formula  symmetry  lab value  method  remark  result
CsTl4I5  Immm, orthorhombic  -  DFT-PBEsol  -  shear modulus (Hill average) 5.91 GPa; Young's modulus (Hill average) 15.78 GPa; Poisson's ratio (Hill average) 0.335; longitudinal speed of sound in a polycrystal 1.983 km/s; transverse speed of sound in a polycrystal 0.987 km/s
ordered HgAl1.5Ga0.5Se2  Cm, monoclinic  -  PET-MAD-S 1.6 (machine-learned potential)  -  shear modulus (Hill average) 10.28 GPa; Young's modulus (Hill average) 26.01 GPa; highest zone-centre vibration of the computed cell 439.3 cm⁻¹; energy of mixing from HgGa2Se2 and HgAl2Se2 in the C2/m structure -4.925 meV/atom; Poisson's ratio (Hill average) 0.266; longitudinal speed of sound in a polycrystal 2.492 km/s
Sc2BiSbTe6  Pm, monoclinic  -  SevenNet-0+D3(BJ) (machine-learned potential)  -  shear modulus (Hill average) 14.39 GPa; Young's modulus (Hill average) 38.72 GPa; Poisson's ratio (Hill average) 0.346
Ta12OsRu3  I4/mmm, tetragonal  -  PET-OMat-S (machine-learned potential)  -  shear modulus (Hill average) 87.69 GPa; Young's modulus (Hill average) 232.6 GPa; highest zone-centre vibration of the computed cell 192.4 cm⁻¹; energy of mixing from Ta3Ru and Ta3Os in the P4/mmm structure -0.578 meV/atom; Poisson's ratio (Hill average) 0.326; longitudinal speed of sound in a polycrystal 4.588 km/s
ordered MnGaAl0.25In0.75  Imm2, orthorhombic  -  MACE-MPA-0 (machine-learned potential)  not the ground state  shear modulus (Hill average) 46.24 GPa; Young's modulus (Hill average) 114.0 GPa; highest zone-centre vibration of the computed cell 263.5 cm⁻¹; energy of mixing from MnGaAl and MnGaIn in the Amm2 structure 4.740 meV/atom; Poisson's ratio (Hill average) 0.233; longitudinal speed of sound in a polycrystal 4.492 km/s
Pt5NiGeSi2  I-4m2, tetragonal  -  PET-OMat-S (machine-learned potential)  -  shear modulus (Hill average) 52.08 GPa; Young's modulus (Hill average) 142.3 GPa; elastic constant C11 245.3 GPa; elastic constant C12 174.8 GPa; elastic constant C13 145.1 GPa; elastic constant C33 197.5 GPa
CuInSn  P4/nmm, tetragonal  -  MACE-MPA-0 (machine-learned potential)  -  shear modulus (Hill average) 15.97 GPa; Young's modulus (Hill average) 43.73 GPa; elastic constant C11 75.54 GPa; elastic constant C12 52.02 GPa; elastic constant C13 41.46 GPa; elastic constant C33 81.30 GPa
Hf5TiTe6  P-62m, hexagonal  -  PET-OMat-S (machine-learned potential)  -  shear modulus (Hill average) 64.00 GPa; Young's modulus (Hill average) 158.8 GPa; highest zone-centre vibration of the computed cell 222.1 cm⁻¹; energy of mixing from TiTe and HfTe in the P-6m2 structure 2.965 meV/atom; Poisson's ratio (Hill average) 0.241; longitudinal speed of sound in a polycrystal 4.299 km/s
Ca4Zn3Cu3Al2  Pm, monoclinic  -  PET-MAD-S 1.6 (machine-learned potential)  -  shear modulus (Hill average) 33.65 GPa; Young's modulus (Hill average) 84.15 GPa; highest zone-centre vibration of the computed cell 258.7 cm⁻¹; energy of mixing from Ca2Zn3Al and Ca2Cu3Al in the P63/mmc structure -3.311 meV/atom; Poisson's ratio (Hill average) 0.250; longitudinal speed of sound in a polycrystal 4.794 km/s
TaNb2O6  P42/mnm, tetragonal  -  SevenNet-0 (machine-learned potential)  -  shear modulus (Hill average) 68.03 GPa; Young's modulus (Hill average) 183.8 GPa; elastic constant C11 271.5 GPa; elastic constant C12 226.9 GPa; elastic constant C13 141.2 GPa; elastic constant C33 294.5 GPa
AgAu3Sn4Sb4  P-43m, cubic  -  HISS  -  shear modulus (Hill average) 3.53 GPa; Young's modulus (Hill average) 10.41 GPa; highest zone-centre vibration of the computed cell 116.6 cm⁻¹; energy of mixing from AgSnSb and AuSnSb in the F-43m structure -0.578 meV/atom; Poisson's ratio (Hill average) 0.475; longitudinal speed of sound in a polycrystal 2.881 km/s
Cd4SSe3  Amm2  -  DFT-PBEsol  -  shear modulus (Hill average) 16.08 GPa; Young's modulus (Hill average) 43.97 GPa; Poisson's ratio (Hill average) 0.367; longitudinal speed of sound in a polycrystal 3.730 km/s; transverse speed of sound in a polycrystal 1.710 km/s; elastic Debye temperature 191.0 K
Cd3Zn2Te5  I-4m2  -  bond-order (force field)  -  shear modulus (Hill average) 19.79 GPa; Young's modulus (Hill average) 51.69 GPa; elastic constant C11 69.52 GPa; elastic constant C12 28.11 GPa; elastic constant C13 35.72 GPa; elastic constant C33 60.78 GPa
ordered GaP0.5Sb0.25As0.25  Pm, monoclinic  -  DFT-PBEsol  -  shear modulus (Hill average) 41.98 GPa; Young's modulus (Hill average) 104.9 GPa; highest zone-centre vibration of the computed cell 363.7 cm⁻¹; energy of mixing from Ga2PSb and Ga2PAs in the Pmc21 structure 13.67 meV/atom; Poisson's ratio (Hill average) 0.250; Vickers hardness (empirical estimate) 6.339 GPa
AgHg2AlTe4  I-42m  -  DFT-PBEsol  -  shear modulus (Hill average) 15.61 GPa; Young's modulus (Hill average) 42.05 GPa; elastic constant C11 59.25 GPa; elastic constant C12 39.17 GPa; elastic constant C13 39.46 GPa
K3RbAuBr2Cl  Pm, monoclinic  -  DFT-PBEsol  -  shear modulus (Hill average) 7.47 GPa; Young's modulus (Hill average) 19.19 GPa; highest zone-centre vibration of the computed cell 140.4 cm⁻¹; energy of mixing from Rb4AuBr2Cl and K4AuBr2Cl in the P2/m structure 1.491 meV/atom; Poisson's ratio (Hill average) 0.285; longitudinal speed of sound in a polycrystal 2.670 km/s
TiTa2Mo  Immm  -  PET-MAD-S 1.6 (machine-learned potential)  -  shear modulus (Hill average) 59.95 GPa; Young's modulus (Hill average) 159.5 GPa; Poisson's ratio (Hill average) 0.330; longitudinal speed of sound in a polycrystal 4.420 km/s; transverse speed of sound in a polycrystal 2.225 km/s; elastic Debye temperature 287.0 K
TaPt14Cu  P4/mmm  -  EAM (force field)  -  shear modulus (Hill average) 60.93 GPa; Young's modulus (Hill average) 169.7 GPa; elastic constant C11 355.7 GPa; elastic constant C12 195.1 GPa; elastic constant C13 238.6 GPa; elastic constant C33 318.5 GPa
Au3In5Sb  Imm2  -  PET-OMAD-S (machine-learned potential)  -  shear modulus (Hill average) 11.31 GPa; Young's modulus (Hill average) 32.22 GPa; Poisson's ratio (Hill average) 0.424; longitudinal speed of sound in a polycrystal 2.920 km/s; transverse speed of sound in a polycrystal 1.062 km/s; elastic Debye temperature 125.1 K
BiSbSSe2  Cm  -  PET-OMat-S+D3(BJ) (machine-learned potential)  -  shear modulus (Hill average) 18.13 GPa; Young's modulus (Hill average) 46.39 GPa; highest zone-centre vibration of the computed cell 248.6 cm⁻¹; Poisson's ratio (Hill average) 0.280
Ti3Ni3PtBi4  Cm  -  SevenNet-0+D3(BJ) (machine-learned potential)  -  shear modulus (Hill average) 26.51 GPa; Young's modulus (Hill average) 73.65 GPa; highest zone-centre vibration of the computed cell 252.5 cm⁻¹; energy of mixing from Ti3Pt4Bi4 and Ti3Ni4Bi4 in the I-42m structure 0.161 meV/atom; Poisson's ratio (Hill average) 0.389; longitudinal speed of sound in a polycrystal 3.782 km/s
Gd3Ni3Al2Ga  Amm2, orthorhombic  -  SevenNet-0 (machine-learned potential)  -  shear modulus (Hill average) 22.86 GPa; Young's modulus (Hill average) 63.50 GPa; highest zone-centre vibration of the computed cell 268.3 cm⁻¹; energy of mixing from GdNiAl and GdNiGa in the P-62m structure -7.012 meV/atom; Poisson's ratio (Hill average) 0.389; longitudinal speed of sound in a polycrystal 4.042 km/s
RhPt3  Fmmm  RhPt3 (alloy, Fm-3m): Young's modulus = 201.3 GPa (compiled from Darling)  MACE-MPA-0 (machine-learned potential)  -  shear modulus (Hill average) 74.18 GPa; Young's modulus (Hill average) 202.3 GPa; elastic constant C11 316.1 GPa; elastic constant C12 212.7 GPa; elastic constant C13 213.4 GPa; elastic constant C33 314.4 GPa
La2Sc3  R-3m, rhombohedral  -  PET-OMat-S (machine-learned potential)  -  shear modulus (Hill average) 22.85 GPa; Young's modulus (Hill average) 56.43 GPa; elastic constant C11 75.86 GPa; elastic constant C12 22.38 GPa; elastic constant C13 14.16 GPa; elastic constant C33 67.83 GPa
Rh4Zn3Sb  I4/mmm, tetragonal  -  PET-OMAD-S (machine-learned potential)  -  shear modulus (Hill average) 73.89 GPa; Young's modulus (Hill average) 195.2 GPa; elastic constant C11 299.1 GPa; elastic constant C12 100.6 GPa; elastic constant C13 145.2 GPa; elastic constant C33 256.9 GPa
La5Lu3Si8O28  P1  -  DFT-PBEsol  -  shear modulus (Hill average) 43.74 GPa; Young's modulus (Hill average) 118.5 GPa; highest zone-centre vibration of the computed cell 996.5 cm⁻¹; energy of mixing from Lu2Si2O7 and La2Si2O7 in the P43212 structure 18.02 meV/atom; Poisson's ratio (Hill average) 0.354; longitudinal speed of sound in a polycrystal 5.915 km/s
ScNbCo2Sb2  Pmn21  -  PET-OMat-S (machine-learned potential)  -  shear modulus (Hill average) 77.44 GPa; Young's modulus (Hill average) 194.8 GPa; Poisson's ratio (Hill average) 0.258; longitudinal speed of sound in a polycrystal 5.590 km/s; transverse speed of sound in a polycrystal 3.192 km/s; elastic Debye temperature 401.6 K
Sn2Si5  C2/m, monoclinic  -  PET-MAD-S 1.6 (machine-learned potential)  -  shear modulus (Hill average) 41.31 GPa; Young's modulus (Hill average) 103.3 GPa; Poisson's ratio (Hill average) 0.250; Vickers hardness (empirical estimate) 6.238 GPa; longitudinal speed of sound in a polycrystal 5.753 km/s; transverse speed of sound in a polycrystal 3.320 km/s
AgSbSe3  C2/m, monoclinic  -  PET-OMat-S (machine-learned potential)  -  shear modulus (Hill average) 10.79 GPa; Young's modulus (Hill average) 28.87 GPa; Poisson's ratio (Hill average) 0.337; longitudinal speed of sound in a polycrystal 2.827 km/s; transverse speed of sound in a polycrystal 1.400 km/s; elastic Debye temperature 153.8 K
Nb2CoPtGe2  Pmc21  -  SevenNet-l3i5 (machine-learned potential)  -  shear modulus (Hill average) 62.54 GPa; Young's modulus (Hill average) 169.3 GPa; highest zone-centre vibration of the computed cell 272.4 cm⁻¹; energy of mixing from NbCoGe and NbPtGe in the Pnma structure 2.947 meV/atom; Poisson's ratio (Hill average) 0.353; longitudinal speed of sound in a polycrystal 5.104 km/s
CoCu3Ni  Cm, monoclinic  -  EAM (force field)  -  shear modulus (Hill average) 64.47 GPa; Young's modulus (Hill average) 165.8 GPa; highest zone-centre vibration of the computed cell 267.0 cm⁻¹; Poisson's ratio (Hill average) 0.286; longitudinal speed of sound in a polycrystal 4.910 km/s; transverse speed of sound in a polycrystal 2.689 km/s
AgCu9  C2/m, monoclinic  -  EAM (force field)  -  shear modulus (Hill average) 43.28 GPa; Young's modulus (Hill average) 117.8 GPa; Poisson's ratio (Hill average) 0.361; longitudinal speed of sound in a polycrystal 4.675 km/s; transverse speed of sound in a polycrystal 2.182 km/s; elastic Debye temperature 315.9 K